crystal	symmetry	system	theory	remark	result	measured
CdPb<sub>4</sub>S<sub>5</sub>	I4/mmm	-	DFT (PBEsol)	-	electron effective mass 0.24 electron masses	-
cubic perovskite rubidium tantalate	-	-	r2SCAN0	-	theoretical band gap 4.4 eV	-
C<sub>10</sub>H<sub>2</sub>CuF<sub>12</sub>O<sub>4</sub>	P-1	under 4 GPa pressure	optPBE-vdW	-	largest spin moment on one atom 0.567 μB	-
InB3N2P2	Pmm2	+3% biaxial strain in the (010) plane, other dimensions held	rev-vdW-DF2	-	onset of strong absorption (10 per μm) 0.937 eV; reflectance at 589 nm 35.40 %; refractive index at 589 nm 3.022; extinction coefficient at 589 nm 1.592; refractive index at 193 nm 3.096; extinction coefficient at 193 nm 2.225	-
LaLuO<sub>3</sub> (lanthanum lutetium oxide)	P3m1	-	DFT (PBEsol)	-	elastic constant C13 90.54 GPa; elastic constant C33 156.1 GPa; elastic constant C44 70.97 GPa; Poisson's ratio (Hill average) 0.390; longitudinal speed of sound in a polycrystal 4.609 km/s; transverse speed of sound in a polycrystal 1.956 km/s	-
Rb2KAu3Bi2	R-3m	-	TPSSh	-	theoretical band gap 1.5 eV	-
PbAl<sub>2</sub>HfO<sub>6</sub>	Amm2	-	DFT (r2SCAN)	-	median energy of the optical transitions 8.584 eV	-
In<sub>4</sub>Al<sub>3</sub>P<sub>2</sub>As<sub>5</sub>	R3m	-	PET-MAD-S 1.6 (machine-learned potential)	-	formation energy -0.5 eV per atom	-
Pb<sub>6</sub>SSe<sub>4</sub>Te	P3m1	under biaxial strain of -1.2% in the (0001) plane	DFT (r2SCAN)	-	energy relative to the unstrained cell 2.058 meV/atom; mean in-plane stress, positive in tension -0.910 GPa	-
Fe<sub>4</sub>Cd<sub>3</sub>Ge	P4/mmm	-	DFT-LDA	-	density of states within about 0.2 eV of the Fermi level 0.909 states/eV per atom; spin polarisation near the Fermi level -61.29 %; largest spin moment on one atom 2.405 μB	-
Li<sub>2</sub>MoF<sub>6</sub> (lithium hexafluoromolybdate(IV))	P312	under biaxial strain of -0.5% in the (0001) plane	WC	-	density of states within about 0.2 eV of the Fermi level 0.860 states/eV per atom; spin polarisation near the Fermi level 100 %; largest spin moment on one atom 1.556 μB; energy relative to the unstrained cell 0.179 meV/atom; mean in-plane stress, positive in tension -0.484 GPa	-
ordered Ga<sub>0.2</sub>Al<sub>0.8</sub>P<sub>0.4</sub>Sb<sub>0.5</sub>As<sub>0.1</sub>	C2	under biaxial strain of +1% in the (001) plane	M06	-	theoretical band gap 1.9 eV	-
rock-salt lanthanum nitride	-	under 9 GPa pressure	hybrid DFT (HSE06)	doubtful: the result may have an error that comes from the set-up or the analysis	volume 18 Å³ per atom	LaN (Fm-3m) at ambient pressure: volume = 18.30 Å³/atom (diffraction)
Zr<sub>2</sub>Te	Cmcm	-	hybrid DFT (HSE06)	-	theoretical band gap 0.0 eV	-
C<sub>26</sub>H<sub>17</sub>F<sub>2</sub>NO<sub>4</sub>	P-1	under 6 GPa pressure	HSE06+D3(BJ)	doubtful: the cell isn't fully relaxed	theoretical band gap 3.5 eV	-
VTaS<sub>4</sub>	P-1	-	DFT (r2SCAN)	-	volume 18 Å³ per atom	-
cubic BTO	Pm-3m	-	hybrid DFT (HSE06)	-	median energy of the optical transitions 8.686 eV	-
PdNi<sub>6</sub>Ge<sub>4</sub>	P3m1	-	MACE-MPA-0 (machine-learned potential)	-	formation energy -0.2 eV per atom	-
Cs₂KVI₆	Fm-3m, No. 225	-	MACE-MPA-0 (machine-learned potential)	-	volume 48 Å³ per atom	-
AgRbLi<sub>2</sub>Te<sub>2</sub>	P4mm	-	MACE-MPA-0 (machine-learned potential)	-	lowest optical phonon at the zone centre (negative if imaginary) 40.54 cm⁻¹	-
Rb<sub>2</sub>AgRuF<sub>6</sub>	Fm-3m	-	DFT (r2SCAN)	-	spin polarisation near the Fermi level -100 %; largest spin moment on one atom 0.833 μB	-
CoNiP	P4/nmm	-	DFT (PBEsol)	-	density 7.803 g/cm³; mean distance to the nearest neighbour 2.145 Å; lattice constant a 3.337 Å; lattice constant c 5.680 Å; mean distance from the Co site to its first shell of neighbours 2.097 Å	-
PdTl<sub>6</sub>	P4/mmm	-	SOGGA	-	density of states within about 0.2 eV of the Fermi level 0.532 states/eV per atom	-
ordered Mg<sub>0.4</sub>Cd<sub>0.6</sub>Se<sub>0.6</sub>Te<sub>0.4</sub>	R3m	-	DFT (PBEsol)	-	hole mass (harmonic mean over directions) 0.238 m_e	-